hexagonal Ba₂RhTaO₆ (P6₃/mmc, #194) by DFT (r2SCAN) -> bulk over shear modulus 1.93, longitudinal sound speed 5.77 km/s, transverse sound speed 3.19 km/s, mean sound speed 3.56 km/s, Debye temperature 442 K, minimum lattice thermal conductivity 1.2 W/(m K)
hexagonal TbNiAl (P6̄2m, #189) by DFT (r2SCAN) -> volume 18 Å³/atom; vs experimental value: volume = 18.21 Å³/atom (diffraction)
Co3Sn4 (R-3m) by DFT (r2SCAN) -> resistivity times mean free path along worst axis 243 ×10⁻¹⁶ Ω m²
triclinic C₁₄H₁₄CdCl₂N₂O (P1̄, #2) by r2SCAN+rVV10 -> electrons per atom (filled shells, C 2p) 2.8, band centre from the valence band top (filled shells, C 2p) -5.04 eV, electrons per atom (filled shells, O 2p) 4.1, band centre from the valence band top (filled shells, O 2p) -4.90 eV, electrons per atom (filled shells, Cl 3p) 5.7, band centre from the valence band top (filled shells, Cl 3p) -1.54 eV